Calculated properties

Task: estimate the PET-OMat-S (machine-learned potential) result for NbMoN2 [P-6m2].
Answer: enthalpy of formation -0.6 eV/atom

Q: What does PET-OMat-S (machine-learned potential) give for Ag2 C1 Sr2 Te1 [P-6m2] (remark: without LO-TO splitting)?
A: The highest optical phonon frequency at Γ is 204 cm⁻¹.

Q: What does rVV10 give for tungsten(IV) telluride [R3m]?
A: The enthalpy of formation is 0.0 eV/atom.
When WTe2 (Pmn21) is measured, the formation enthalpy is -38 kJ/mol (single crystal, 298.15 K, fluorine combustion calorimetry).

Task: estimate the HSE06 result for 2H-CuScO2 [P63/mmc].
Answer: calculated smallest valence-to-conduction band gap at the same k-point 3.858 eV
When CuScO2 (3-layer polytype, R-3m) is measured, the optical gap is 3.88 eV (powder, UV-vis absorption spectra).

Task: estimate the PBEsol result for CsPbBr3 [I4/mcm] (remark: doubtful).
Answer: one-third of the trace of the high-frequency dielectric tensor 4.666 and polarization-averaged long-wavelength refractive index 2.160

Q: What does PBEsol give for Ba2 O9 Sr1 Ti3 [Cmmm] (+2% biaxial strain in the (001) plane)?
A: The maximum first-shell Ba–neighbour separation r_max is 2.885 Å and the out-of-plane strain ε_⊥ for the (001) orientation is -1.245 %.

Task: estimate the PBEsol result for zinc-blende manganese monoselenide [F-43m] (remark: not the ground state; without LO-TO splitting).
Answer: highest optical phonon frequency at Γ 209 cm⁻¹

Task: estimate the PBE+D3 result for aluminium trichloride [C2/m].
Answer: electron effective mass m* 1.08 m0

Q: What does PET-OMat-S (machine-learned potential) give for Co6 Pt3 Ta1 Ti2 [Pmm2]?
A: The Voigt–Reuss–Hill shear modulus is 118.2 GPa, the Hill-averaged Young's modulus is 296.3 GPa, the VRH Poisson's ratio is 0.253, the polycrystalline longitudinal sound velocity is 5.263 km s⁻¹, the polycrystalline shear wave velocity is 3.027 km s⁻¹ and the Debye temperature (elastic) is 425.3 K.

Task: estimate the vdW-DF2 result for Sc2TaVO8 [I-4] (remark: doubtful: it includes the strain energy of another functional's geometry).
Answer: enthalpy of formation -3.3 eV/atom

Task: estimate the PBE result for SrCaRu2O6 [I-42m] (+1.2% biaxial strain in the (001) plane).
Answer: unit cell dimension a 5.555 Å, c 7.926 Å, D_calc 5.782 g cm⁻³, mean nearest-neighbour distance 2.098 Å, d_min(Sr–first shell) 2.568 Å and maximum first-shell Sr–neighbour separation r_max 2.777 Å

Q: What does r2SCAN give for Ge2 Ni1 Ti1 [Pmn21]?
A: The electronic density of states near the Fermi level (within about 0.2 eV) is 0.391 states/eV per atom.

Q: What does PET-OMat-S (machine-learned potential) give for Ca1 Co4 Si4 Zr1 [C2/m]?
A: The incompressibility is 147 GPa.

Q: What does PET-OMAD-S (machine-learned potential) give for YSc2InN4 [Pmm2] (+1% biaxial strain in the (001) plane)?
A: The volume per atom is 12 Å3/atom.

Q: What does Stillinger-Weber (force field) give for ordered Hg0.25Zn0.75S0.5Te0.5 [P3m1] (-0.5% biaxial strain in the (0001) plane)?
A: The volume per atom is 25 Å3/atom.

Task: estimate the r2SCAN result for bcc elemental iron [Im-3m] (-3% biaxial strain in the (001) plane).
Answer: calculated band-gap energy 0.0 eV
In the lab, unstrained Fe (Im-3m) shows a band gap of 0 eV (a metal, no gap).